DFT results

RhSn2 (Cmce, no. 64), +2% biaxial strain parallel to (010), zero out-of-plane strain by TM => density of states within about 0.4 eV of the Fermi level 0.400 states/eV per atom
PTlF6 (R-3) by hybrid DFT (HSE06) (remark: doubtful: it includes the strain energy of another functional's geometry) => energy of formation -2.63 eV/atom
X2-Y2SiO5, (001) in-plane biaxial strain of -2% by SevenNet-l3i5 (machine-learned potential) => energy relative to the unstrained cell 7.650 meV/atom, mean in-plane stress, positive in tension -4.482 GPa
Ag2SnCl6 (R-3, no. 148) by PET-OMAD-S+D3(BJ) (machine-learned potential) => volume 22.6 Å³/atom
HgBe2SeTe2 (C222, no. 21) by DFT (r2SCAN) => volume 22.5 Å³/atom
Y2CoNi4Ge3 (P-4m2, no. 115) by PBEsol+DMFT => largest lasting moment of a d shell in the paramagnet 1.258 μB, largest instantaneous moment of a d shell 1.722 μB, mass enhancement of the quasiparticles 2.862
Ti2AuNiCu2In2 (P-4m2, no. 115) by DFT (PBEsol) => energy of formation -0.26 eV/atom
RaNi2Bi2 (I4/mmm, no. 139) by DFT (PBEsol) => energy of formation -0.26 eV/atom
BaMgAg2As2O8 (P-3, no. 147) by DFT (r2SCAN) => theoretical band gap 2.28 eV
SbAs (C2/c) by HSE12s => theoretical band gap 0.00 eV; vs experimental value: SbAs (R3m): band gap = 0 eV (metallic, no gap)
Hf2Sn3S2Se8 (P3m1, no. 156), (0001) in-plane biaxial strain of +3% by r2SCAN+D3(BJ) => volume 26.2 Å³/atom
CaRuO4 (I41/a, no. 88) by MS1 (remark: not the ground state) => theoretical band gap 0.45 eV
CaRuPb2O6 (R-3, no. 148), R-3 ordering, 57% unlike pairs by DFT (r2SCAN) => theoretical band gap 0.00 eV
VPtSe3Te (Cm), +2% biaxial strain in the (100) plane by r2SCAN+D3(BJ) => lattice constant a 12.91 Å, lattice constant b 3.749 Å, lattice constant c 6.170 Å, density 7.551 g/cm³, mean distance to the nearest neighbour 2.497 Å, shortest distance from Te to its first shell of neighbours 2.640 Å
FePd5Sb (P4/mmm, no. 123), -2.25% axial strain along [110] at fixed cross-section by PBEsol+DMFT => largest lasting moment of a d shell in the paramagnet 3.029 μB, largest instantaneous moment of a d shell 3.124 μB
WNbCN (P4/mmm, no. 123) by DFT (PBEsol) => density 12.04 g/cm³, mean distance to the nearest neighbour 2.172 Å, lattice constant a 3.101 Å, lattice constant c 4.343 Å, mean distance from the W site to its 6 nearest neighbours 2.186 Å
Ta2Pt2Se5Te3 (P3m1) by rVV10 => elastic constant C33 35.73 GPa, elastic constant C44 15.54 GPa, Poisson's ratio (Hill average) 0.268
C6H16O14 (P-1), at 2 GPa by HSE06+D3 => volume 6.8 Å³/atom; vs experimental value: C6H16O14 (P-1) at ambient pressure: volume = 7.50 Å³/atom (295 K, diffraction)
ordered Mg0.8Zn0.2S (R-3m, no. 166) by DFT (PBEsol) (remark: without LO-TO splitting) => top optical phonon 393 cm-1
In2AlNSb2 (F222) by PET-OMAD-S (machine-learned potential) (remark: without LO-TO splitting) => top optical phonon 330 cm-1
CaGa2Se2Te2 (Cccm), +1.2% biaxial strain in the (001) plane by hybrid DFT (HSE06) => lattice constant a 6.636 Å, lattice constant b 11.07 Å, lattice constant c 11.19 Å, density 4.790 g/cm³, mean distance to the nearest neighbour 2.612 Å, shortest distance from Se to its first shell of neighbours 2.430 Å
ordered Ge2.5Si0.5C2 (Imm2, no. 44), at p = 3 GPa by DFT (r2SCAN) => longest distance from Ge to its first shell of neighbours 2.445 Å, change in volume -2.245 %
YAgSe2 (C2/m, no. 12) by DFT (PBEsol) => hole mass (harmonic mean over directions) 0.323 m_e
LiCoN (Pmn21, no. 31), (010) in-plane biaxial strain of +1.5% by hybrid DFT (HSE06) => theoretical band gap 0.00 eV
Y4Co4InGa (C2), spins ferromagnetic by hybrid DFT (HSE06) (remark: doubtful) => volume 20.9 Å³/atom
Cu2ZnSnS2Se2 (P1, no. 1), P1 ordering, 67% unlike pairs by DFT (r2SCAN) => lattice constant a 5.553 Å, lattice constant b 5.558 Å, lattice constant c 6.787 Å, density 5.172 g/cm³, mean distance to the nearest neighbour 2.349 Å
Ru9Ni (P-6m2), -3.6% biaxial strain in the (0001) plane, other dimensions held by GFN1-xTB (tight binding) => energy relative to the unstrained cell 61.89 meV/atom, mean in-plane stress, positive in tension -22.64 GPa
Al3B3N4As2 (Amm2) by rev-vdW-DF2 => theoretical band gap 0.00 eV
RbTaP2O8 (C2/m) by hybrid DFT (HSE06) => theoretical smallest direct gap 5.120 eV
GaSeS (Pmna, no. 53) by DFT (PBEsol) (remark: doubtful: it relaxed to a cell whose proportions differ from the given one's by over 8%) => volume 23.3 Å³/atom
V11Mo (Immm, no. 71) by DFT (r2SCAN) => volume 13.4 Å³/atom
CsVCl3 (P63/mmc, no. 194) by hybrid DFT (HSE06) => largest spin moment on one atom 1.800 μB; vs experimental value: ordered moment = 1.9 μB (CsNiCl3 type, single crystal, for V, extrapolated to 0 K)